| Compound | Space group | System | observed | Method | Remark | Result |
|---|---|---|---|---|---|---|
| orthorhombic digallium trisulfide | Imm2, #44 | pressurized to 6 GPa | Ga2S3 (Cc) at ambient pressure: band gap = 3.4 eV | GW (G0W0@PBE) | - | calculated smallest direct gap 2.613 eV |
| In2GaAlSb4 | P-4m2 | - | - | PBE | - | formation energy -0.1 eV/atom |
| orthorhombic PbMoO<sub>5</sub> | Amm2, #38 | - | - | PBEsol | - | lowest optical phonon at the zone centre (negative if imaginary) -310.9 cm⁻¹ |
| tetragonal NbCoNiAl | P4mm, #99 | - | - | PBEsol | - | density of states within about 0.2 eV of the Fermi level 0.678 states/eV per atom; mean Fermi velocity 3.243 10⁵ m/s; largest spin moment on one atom 0.000 μB |
| δ′-dititanium nitride | - | -0.8% (001) biaxial strain | unstrained Ti2N (I41/amd): volume = 12.58 Å³/atom (diffraction) | PBEsol | - | volume 12 Å³/atom |
| FeS | P63/mmc | - | - | PW91 | - | density of states within about 0.2 eV of the Fermi level 1.013 states/eV per atom; mean Fermi velocity 2.648 10⁵ m/s |
| rhombohedral KTiPI | R3m, #160 | - | - | PBEsol | - | magnetic moment 0.2 μB/atom |
| trigonal CrMoN<sub>2</sub> | P-3m1, #164 | +1% (0001) biaxial strain | - | PW91 | - | density of states within about 0.2 eV of the Fermi level 0.663 states/eV per atom; mean Fermi velocity 4.392 10⁵ m/s |
| Li2CuIn | Fm-3m | - | - | PET-OMat-S (machine-learned potential) | - | shear modulus (Hill average) 14.13 GPa; Young's modulus (Hill average) 37.97 GPa; elastic constant C11 43.69 GPa; elastic constant C12 38.98 GPa; elastic constant C44 36.59 GPa; Poisson's ratio (Hill average) 0.344 |
| tetragonal NbSiC<sub>2</sub> | P-4m2, #115 | - | - | PBE | - | lowest optical phonon at the zone centre (negative if imaginary) 194.4 cm⁻¹ |
| chalcopyrite CuAlS2 | I-42d | +1.5% uniaxial strain along [100] | unstrained CuAlS2 (I-42d): electron mass = 0.12 m_e (single crystal, exciton reflectivity analysis) | PBE | - | electron effective mass 0.21 m_e |
| monoclinic ordered Si<sub>0.5</sub>Ge<sub>0.5</sub>O<sub>2</sub> | P2<sub>1</sub>, #4 | biaxially strained by +3% in the (001) plane, cell otherwise fixed | - | PW91 | - | electron effective mass 0.70 m_e |
| orthorhombic TiVGa<sub>5</sub> | Pmc2<sub>1</sub>, #26 | -1% (010) biaxial strain | - | PBE | - | density of states within about 0.4 eV of the Fermi level 0.509 states/eV per atom; energy relative to the unstrained cell 2.628 meV/atom; mean in-plane stress, positive in tension -2.483 GPa |
| hexagonal molybdenum diboride | P6<sub>3</sub>/mmc, #194 | - | MoB2 (phase not stated): density = 7.78 g/cm³ (X-ray density from lattice constants) | r2SCAN | - | lattice constant a 3.015 Å; lattice constant c 13.94 Å; density 7.117 g/cm³; mean distance to the nearest neighbour 1.936 Å; shortest distance from Mo to its first shell of neighbours 2.217 Å; longest distance from Mo to its first shell of neighbours 2.354 Å |
| cubic trisilicon tetranitride | I-43d, #220 | lattice parameters set to Ge<sub>3</sub>N<sub>4</sub> values | unstrained Si3N4 (amorphous): electronic permittivity = 3.8 | PBE | - | lowest optical phonon at the zone centre (negative if imaginary) 272.7 cm⁻¹; mean electronic relative permittivity 5.238 |
| monoclinic SnZnO<sub>2</sub> | Pm, #6 | - | - | RPBE | - | calculated smallest direct gap 1.165 eV |
| Hf2S3Se | P3m1 | +3% biaxial strain in the (0001) plane | - | PET-OMAD-S+D3(BJ) (machine-learned potential) | - | energy relative to the unstrained cell 16.60 meV/atom; mean in-plane stress, positive in tension 4.146 GPa |
| rhombohedral elemental bismuth | - | - | volume = 35.07 Å³/atom (78 K, diffraction) | r2SCAN | - | volume 37 Å³/atom |
| half-Heusler TiCoAs | - | - | - | PBEsol | - | static dielectric constant 29 |
| Ni2CuSn | Ama2 | +2.4% biaxial strain in the (001) plane | unstrained Ni2CuSn (Fm-3m): volume = 13.05 Å³/atom (diffraction) | PBEsol | - | volume 13 Å³/atom |
| tungsten(IV) telluride | - | 2D slab, biaxially strained in plane by +3% | - | revPBE | without LO-TO splitting | highest zone-center phonon 228 cm-1 |
| monoclinic YScAl<sub>2</sub>N<sub>4</sub> | Cm, #8 | - | - | PBEsol | doubtful: it includes the strain energy of another functional's geometry | formation energy -1.5 eV/atom |
| trigonal ordered Na<sub>0.5</sub>Li<sub>2.5</sub>Bi | P3m1, #156 | lattice parameters set to NaLi<sub>5</sub>Sb<sub>2</sub> values | - | PET-OMat-S+D3(BJ) (machine-learned potential) | - | bulk modulus 34 GPa |
| ScSbI6 | R3 | - | - | PET-MAD-S 1.6+D3(BJ) (machine-learned potential) | - | elastic constant C44 5.28 GPa; Poisson's ratio (Hill average) 0.235 |
| Ta2Nb2CuAgAl10 | I4/mmm | +1% biaxial strain in the (001) plane | - | PW91 | doubtful: the average over energy may be far from the value at the Fermi level itself, and can even change the other way | density of states within about 0.4 eV of the Fermi level 0.582 states/eV per atom |
| monoclinic GdMoO<sub>4</sub>Cl | C2/m, #12 | - | - | PBE+U | - | largest spin moment on one atom 6.840 μB |
| orthorhombic Ca<sub>2</sub>OF<sub>2</sub> | Cmmm, #65 | pressurized to 4.5 GPa | - | PET-OMat-S (machine-learned potential) | - | volume 14 Å³/atom |
| monoclinic Li<sub>3</sub>FeNi<sub>4</sub>O<sub>8</sub> | C2/m, #12 | - | - | PBE+U | - | largest spin moment on one atom 4.240 μB |
| In<sub>2</sub>STe<sub>2</sub> | - | 2D slab | - | PBE+D3 | - | density of states within about 0.2 eV of the Fermi level 0.303 states/eV per atom |
| CSi3 | R3m | - | - | PBE | - | volume 15 Å³/atom |
| InCu7O4 | C2/m | -2% biaxial strain in the (100) plane | - | PBEsol | - | longest distance from O to its first shell of neighbours 1.853 Å; strain normal to the (100) plane 3.570 % |
| rhombohedral Nb<sub>2</sub>CN | R-3m, #166 | - | - | PET-OMat-S (machine-learned potential) | - | volume 11 Å³/atom |